PaVO₅ [C2/c, #15] by DFT (r2SCAN) → cell volume per atom 17.1 Å³ per atom
Ni₂V₄O₉ [Cc, #9] by hybrid DFT (HSE06) → cell volume per atom 9.8 Å³ per atom
Cu2InAlS4 [I-4] by ensemble Monte Carlo (on r2SCAN's valleys corrected by HSE06) → drop in electron drift velocity from its peak to its value at twice the peak field at 600 K 24 %, maximum electron drift velocity (T = 600 K) 1.095 10⁷ cm/s, field required for 90% of maximum electron velocity at 600 K 49 kV/cm, μ_e along the field (Monte Carlo, 600 K) 260 cm2/V·s, field of maximum electron drift velocity E_peak (T = 600 K) 71 kV/cm, average carrier energy for electrons at 600 K under a 100 kV/cm applied field 0.417 eV
Zr₂TiO₆ [Pbcn, #60] by DFT (r2SCAN) → net spin moment 0.00 μB per atom
Pt2NiGe [Fmmm] by DFT (r2SCAN) → λ⟨ω²⟩ (r2SCAN) 24 meV², logarithmic moment ω_log of the Eliashberg spectral function at the r2SCAN level 10.9 meV
SrThN₂ [R3̄m, #166] by r2SCANh (remark: without LO-TO splitting) → top zone-centre optical mode 509 cm^-1
Mg₂NiIn₈ [P4/mmm, #123] by DFT (r2SCAN) → shear modulus 12 GPa, modulus of elasticity 33 GPa
SrPd4Si2 [Cmmm], (130) surface by DFT (r2SCAN) → work function 3.76 eV
TiCuSiAs [P4/nmm, #129], (112) surface plane by DFT (r2SCAN) → E_surf 1.29 J/m^2
Mn₃Si [I4/mmm, #139] by r2SCAN, with independent particles → optical constant k of the film at 365 nm 2.95, optical constant n of the film at a wavelength of 365 nm 2.95
Cu₂ZnSiSeS₃ [Cm, #8] by DFT (r2SCAN) → high-frequency dielectric constant ε_∞ (r2SCAN) 7.12
AgGa2AsTe2 [I-4m2] by r2SCAN+rVV10 → net spin moment 0.00 μB per atom
β-TeO₃ by an optimally tuned hybrid with spin-orbit coupling → computed E_g 3.51 eV [experiment: optical gap = 3.1 eV (at an unstated temperature, by diffuse reflectance)]
BaHgSn₂ [Cmcm, #63] by r2SCAN+rVV10 → bulk modulus 35 GPa
BaSr2Y2Cu2PtO10 [Cm] by r2SCAN+U (remark: without scattering by spins) → BTE-calculated LTC along the a axis at 300 K using r2SCAN+U 1.97 W/(m·K), lattice thermal conductivity along the b axis at 300 K (BTE, r2SCAN+U) 2.58 W/(m·K), c-axis lattice thermal conductivity at 300 K from the Boltzmann transport equation with r2SCAN+U 2.47 W/(m·K), maximum directional κ_L at 300 K from the r2SCAN+U phonon Boltzmann transport equation 2.58 W/(m·K), average lattice thermal conductivity of the isotopically pure crystal at 300 K (BTE, r2SCAN+U) 2.29 W/(m·K)
AuSeO₃ [P1̄, #2] by hybrid DFT (HSE06) → computed smallest direct gap 2.43 eV